Simulation summary

[DFT (PBE)] K2HfF6 (space group Cmcm, #63): volume = 15.2 Å³ per atom
[DFT (r2SCAN)] BaCa2N2 (space group P-3m1): volume = 20.0 Å³ per atom
[hybrid DFT (HSE06)] Pd2I5Br (space group P-1, #2): calculated band gap = 0.00 eV
[PBEsol+DMFT at 600 K] colquiriite-type LiCaCrF6: magnetic ions' share of the states at the poorer edge of the gap by DMFT, taken as 0 if there is no gap or a wide band sets it = 86 %, mean lasting moment of the Cr atoms by DMFT = 2.9 μB
[r2SCAN+U] FeClF2 (space group P42/mnm, #136): density = 3.54 g/cm³
[DFT (r2SCAN)] ZrNbZn6 (space group Fm-3m, #225): density = 7.68 g/cm³, cohesive energy = 2.85 eV/atom, states at Fermi level = 0.603 per eV per atom
[r2SCAN with spin-orbit coupling] KBaBiCl6 (space group Pc, #7): spin splitting at the valence edge in r2SCAN = 0.000 meV, Rashba coefficient of the valence edge in r2SCAN = 0.01 eV Å, spin splitting at the conduction edge in r2SCAN = 1 meV, Rashba coefficient of the conduction edge in r2SCAN = 0.04 eV Å, valley splitting of the valence edge in r2SCAN = 0.000 meV
[r2SCAN+D4] AuSbF8 (space group P-1): volume = 14.7 Å³ per atom
[DFT (r2SCAN)] YbLuGa4Al2 (space group P4/mmm): shear modulus = 61.6 GPa, Young's modulus = 146 GPa
[evGW0] ZnAl2O4 spinel (space group Fd-3m): calculated band gap = 7.60 eV
[hybrid DFT (HSE06)] BiCuSeCl2 (space group Pnma, #62): calculated least direct gap = 1.79 eV; vs measured: band gap = 1.33 eV (powder, 300 K, diffuse reflectance)
[DFT (r2SCAN)] ReF4 (space group Fdd2, #43): calculated least direct gap = 2.28 eV
[DFT (PBE)] CaSc5Al2 (space group Amm2, #38): largest atomic moment = 0.11 μB, magnetisation = 0.05 T, size of the spin polarisation at Fermi level = 22 %, lead of parallel spins over the best other order = 1 meV per magnetic atom
[r2SCAN+U] CsCoF4 (space group Pmma, #51): density = 4.57 g/cm³, energy above competing phases = -39 meV/atom
[DFT (r2SCAN)] RbAuO3 (space group Pm-3m, #221), ISPIN = 1: volume = 13.8 Å³ per atom
[DFT (r2SCAN)] NaIrIn2 (space group Cmcm, #63): formation energy = -0.21 eV per atom